Simulation summary

According to HSEsol, Rb2MnF6 (space group Fm-3m) (-0.8% biaxial strain in the (111) plane) has a largest local magnetic moment (spin contribution) of 2.894 μB.

At the DFT-PBE level, YNiGa (space group Pnma) shows a largest local magnetic moment (spin contribution) of 0.000 μB.

According to DFT-r2SCAN, CuCrPbO4 (space group C2/m) has a largest local magnetic moment (spin contribution) of 2.810 μB.

At the rev-vdW-DF2 level, NiBrI (space group R3m) ((0001) biaxial strain, ε = +3%) shows a largest local magnetic moment (spin contribution) of 1.244 μB, an elastic strain energy of 12.49 meV per atom and an average in-plane normal stress (+ tensile, − compressive) of 2.572 GPa.

According to r2SCAN+rVV10, AuH4CoO4 (space group P-1) has a largest local magnetic moment (spin contribution) of 1.927 μB.

According to PBE+U, CuCdFeF6 (space group P-31c) has a largest local magnetic moment (spin contribution) of 4.300 μB.

In the lab, Ni (Fm-3m) shows an ordered moment of 0.6 μB (fcc, for Ni, 0 K, neutron diffraction), a transverse speed of sound of 3 km/s (isotropic) and a Debye temperature of 450 K (calorimetric, low-temperature limit). According to DFT-PBEsol, Ni (space group Fm-3m) has a largest local magnetic moment (spin contribution) of 0.616 μB, a polycrystalline shear wave velocity of 3.357 km/s and a θ_D^el of 511.9 K.

According to DFT-PBE, SrAsFeReO6 (space group R3) has a largest local magnetic moment (spin contribution) of 3.500 μB.

At the PBE+U level, Co2Ni2Nb2O9 (space group P-3c1) shows a largest local magnetic moment (spin contribution) of 2.690 μB.

According to DFT-r2SCAN, Ca2CoAsO6 (space group C2/m) has a largest local magnetic moment (spin contribution) of 2.980 μB.

According to DFT-PBE, KCoO2 (space group I-4) ((001) biaxial strain, ε = -0.75%) has a largest local magnetic moment (spin contribution) of 2.174 μB, an elastic strain energy of 0.405 meV per atom and an average in-plane normal stress (+ tensile, − compressive) of -0.513 GPa.

According to DFT-PBEsol, VS2 (space group Pa-3) has a largest local magnetic moment (spin contribution) of 1.413 μB.

At the DFT-PBE level, CoCO3 (space group R-3c) ([0001] axis strained uniaxially by +3%) shows a largest local magnetic moment (spin contribution) of 2.494 μB, an elastic strain energy of 2.918 meV per atom and a uniaxial stress σ (positive in tension) of 3.294 GPa.

At the DFT-r2SCAN level, Na2ScCoF7 (space group C2/m) shows a largest local magnetic moment (spin contribution) of 2.750 μB.

At the DFT-PBE level, ordered MnS0.5Te0.5 (space group P2_1/m) (uniaxial ε_[001] = -2.4%, ε_⊥ = 0) shows a largest local magnetic moment (spin contribution) of 4.024 μB, an elastic strain energy of 4.084 meV per atom and a uniaxial stress σ (positive in tension) of -2.561 GPa.

In experiments on MnS (α, Fm-3m), the ordered moment is 5 μB (for Mn, 4.2 K). According to DFT-r2SCAN, MnS (space group Cmc2_1) has a largest local magnetic moment (spin contribution) of 4.166 μB.

As measured, EuTe (Fm-3m) has an ordered moment of 6.94 μB (NaCl type, for Eu, extrapolated to 0 K). According to revPBE+U, EuTe (space group Fm-3m) has a largest local magnetic moment (spin contribution) of 6.866 μB.

According to DFT-r2SCAN, BaV2O4 (space group Pca21) has a largest local magnetic moment (spin contribution) of 1.250 μB.

At the DFT (LDA) level, alpha-TiCl3 shows a largest local magnetic moment (spin contribution) of 1.019 μB.

According to DFT-PBEsol, CsCl-type ErZn has a largest local magnetic moment (spin contribution) of 2.389 μB.

According to r2SCAN+rVV10, VMoTe4 (space group P-6m2) has a largest local magnetic moment (spin contribution) of 1.203 μB.

According to DFT-PBE, Lu2Co3Ga9 (space group Cmcm) has a largest local magnetic moment (spin contribution) of 0.000 μB.

When CaCu3Ti4O12 (Im-3) is measured, the ordered moment is 1 μB (perovskite-like, powder, for Cu, neutron diffraction). According to WC, quadruple perovskite CaCu3Ti4O12 has a largest local magnetic moment (spin contribution) of 0.000 μB.

According to DFT-HSE06, a 2D slab of ordered VSe1.5Te0.5 (under an in-plane biaxial strain of -2.4%) (remark: doubtful: the run may have ended in a false, metastable or unconverged electronic or spin state) has a largest local magnetic moment (spin contribution) of 1.340 μB.

According to DFT (LDA), MnCl2 (space group C2/m) ((001) biaxial strain, ε = -3%) has a largest local magnetic moment (spin contribution) of 4.660 μB, an elastic strain energy of 10.20 meV per atom and an average in-plane normal stress (+ tensile, − compressive) of -2.750 GPa.

At the DFT-r2SCAN level, Mn6Ag3O13 (space group C2/m) shows a largest local magnetic moment (spin contribution) of 3.560 μB.

Experiment gives CoF2 (P42/mnm) an ordered moment of 2.57 μB (rutile, powder, for Co, neutron diffraction). According to DFT-PBE, CoF2 (space group P4_2/mnm) has a largest local magnetic moment (spin contribution) of 2.647 μB.

At the DFT-PBEsol level, Cs2CoSiO4 (space group Cmc2_1) (FM) shows a largest local magnetic moment (spin contribution) of 2.447 μB.

According to DFT-r2SCAN, KSc2CrF10 (space group Pmma) has a largest local magnetic moment (spin contribution) of 2.870 μB.

At the DFT-r2SCAN level, LiFe2Co3O8 (space group R3m) shows a largest local magnetic moment (spin contribution) of 4.040 μB.

According to LAK, HfNb2TiO8 (space group Cmm2) has a largest local magnetic moment (spin contribution) of 0.693 μB.

As measured, K2ReCl6 (Fm-3m) has an ordered moment of 2.6 μB (for Re, 4.2 K). According to DFT-PBE, antifluorite K2ReCl6 (space group Fm-3m) (remark: not the ground state) has a largest local magnetic moment (spin contribution) of 2.341 μB.